Calculated properties

Task: estimate the LDA (VWN) result for Pd₂CuGe (palladium copper germanide) (space group Fm3̄m).
Answer: density of states within about 0.2 eV of the Fermi level 0.491 states/eV per atom and mean Fermi velocity 6.929 10⁵ m/s

Q: What does rev-vdW-DF2 give for Xe (space group Fm3̄m)?
A: The mean electron effective mass is 0.39 electron masses.

Q: What does BEEF-vdW give for Co₄Pt₅Ni intermetallic (space group P2/m)?
A: The net magnetic moment is 1.0 μB per atom.

Task: estimate the GGA-PBEsol result for ScAg₂Zn intermetallic (space group Fm3̄m).
Answer: volume 17 Å³ per atom

Task: estimate the GFN1-xTB (tight binding) result for MoCo3Si4 (space group R3) (-1% biaxial strain in the (0001) plane).
Answer: volume 13 Å³ per atom

Q: What does HSE06+BSE give for Sn₂SeSO₁₀ (space group C2)?
A: The binding energy of the lowest direct exciton is 0.938 eV and the refractive index at 589 nm with excitons is 1.819.

Task: estimate the r²SCAN result for Ni₅Al intermetallic (space group Pmmn).
Answer: bulk modulus 204 GPa

Q: What does GGA-PBEsol give for SrMg₃SiN₄ (space group Cm) (remark: without LO-TO splitting)?
A: The highest zone-center phonon frequency is 856 cm⁻¹.

Q: What does MACE-MPA-0 (machine-learned potential) give for CuPd₂In₂ intermetallic (space group P3̄m1)?
A: The formation energy is -0.3 eV per atom.

Q: What does rev-vdW-DF2 give for VPtS₄ (vanadium platinum sulfide) (space group P2/m)?
A: The formation energy is -0.6 eV per atom.

Q: What does PBEsol+SOC give for Zr₄Co₅Ag₃Sn₄ intermetallic (space group P4̄3m)?
A: The calculated band gap is 0.0 eV.

Q: What does r²SCAN give for FePd2Se2 (space group Ibam) (-0.8% uniaxial strain along [010])?
A: The net magnetic moment is 0.5 μB per atom.

Q: What does r²SCAN give for HgMn₆Se₇ (mercury manganese selenide) (space group I4̄m2)?
A: The density is 4.862 g/cm³, the mean distance to the nearest neighbour is 2.569 Å, the lattice constant a is 4.220 Å, the lattice constant c is 41.54 Å and the mean distance from the Se site to its 4 nearest neighbours is 2.580 Å.

Task: estimate the optPBE-vdW result for BaSrAg₂AsSb (space group Imm2).
Answer: density of states within about 0.4 eV of the Fermi level 0.104 states/eV per atom

Task: estimate the MACE-MPA-0 (machine-learned potential) result for Ge₇Si (space group P4̄m2).
Answer: volume 23 Å³ per atom

Task: estimate the PET-OMat-S (machine-learned potential) result for Co₂N (cobalt nitride) (space group P3̄1m).
Answer: volume 9 Å³ per atom
As measured, Co2N (Pnnm) has a volume of 9.52 Å³/atom (diffraction).

Task: estimate the GGA-PBEsol result for Ru₇Al intermetallic (space group Fm3̄m) (keeping the Co₇Al lattice).
Answer: density of states within about 0.2 eV of the Fermi level 0.822 states/eV per atom

Task: estimate the GGA-PBEsol result for CoAuCuSn₃ intermetallic (space group P3̄m1).
Answer: volume 19 Å³ per atom

Task: estimate the r²SCAN result for CoNi₃ intermetallic (space group P6̄m2).
Answer: density of states within about 0.2 eV of the Fermi level 1.147 states/eV per atom, mean Fermi velocity 3.069 10⁵ m/s, spin polarisation near the Fermi level -75.95 % and largest spin moment on one atom 1.994 μB
As measured, CoNi3 (Fm-3m) has an ordered moment of 1.9 μB (for Co, neutron diffraction).

Q: What does PBEsol+DMFT give for Hf₂TiO (hafnium titanium oxide) (space group Cc) (keeping the Hf₂ZrO lattice)?
A: The largest lasting moment of a d shell in the paramagnet is 0.148 μB, the largest instantaneous moment of a d shell is 1.613 μB and the mass enhancement of the quasiparticles is 1.138.

Q: What does GGA-PBEsol give for Au3Cu (space group Pm-3m) (remark: doubtful)?
A: The density of states within about 0.2 eV of the Fermi level is 0.325 states/eV per atom.

Task: estimate the PET-OMat-S (machine-learned potential) result for Au₂In₄Sn intermetallic (space group I4mm) (uniaxial strain ε = -3.6% along [001]).
Answer: volume 25 Å³ per atom

Task: estimate the GGA-PBEsol result for BaSrO₄ (barium strontium oxide) (space group C2/m).
Answer: volume 15 Å³ per atom

Task: estimate the r²SCAN+D3(BJ) result for C10H8BF2N2 (space group P-1) (remark: without LO-TO splitting).
Answer: highest zone-center phonon frequency 3219 cm⁻¹

Task: estimate the SevenNet-l3i5 (machine-learned potential) result for BaCoGa₆ intermetallic (space group P4/mmm) (under an applied pressure of 10 GPa).
Answer: volume 17 Å³ per atom

Q: What does r²SCAN+rVV10 give for Co₄Pd₅PtNi₂ intermetallic (space group P1) (ordered, space group P1, 25% unlike pairs)?
A: The net magnetic moment is 1.0 μB per atom.

Q: What does r²SCAN give for In₃Ga₄BSb₈ (space group P3m1) (uniaxial strain ε = +2.4% along [112̄0])?
A: The lattice constant a is 4.359 Å, the lattice constant c is 28.94 Å, the density is 5.520 g/cm³, the mean distance to the nearest neighbour is 2.638 Å, the shortest distance from Sb to its first shell of neighbours is 2.320 Å and the longest distance from Sb to its first shell of neighbours is 2.832 Å.

Q: What does r²SCAN give for Ga₆IrTeSe (space group P6̄2m)?
A: The volume is 20 Å³ per atom.

Task: estimate the HSE result for NaS (space group Cmce) (+0.75% shear strain between [100] and [010]).
Answer: mean electron effective mass 0.62 electron masses

Task: estimate the HSE result for HgPbMn2Te4 (space group C2/m) (on the lattice of HgPbZn2Te4).
Answer: largest spin moment on one atom 4.455 μB

Q: What does Stillinger-Weber (force field) give for Hg₃CdSe₂Te₂ (space group R3m)?
A: The shear modulus (Hill average) is 18.09 GPa, the Young's modulus (Hill average) is 48.05 GPa, the elastic constant C11 is 72.41 GPa, the elastic constant C12 is 34.19 GPa, the elastic constant C13 is 32.50 GPa and the elastic constant C33 is 76.76 GPa.

Task: estimate the r²SCAN result for PuIn₃ intermetallic (space group P4/mmm) (biaxially strained by +1.6% in the (001) plane) (remark: not the ground state).
Answer: density of states within about 0.4 eV of the Fermi level 0.923 states/eV per atom and largest spin moment on one atom 5.226 μB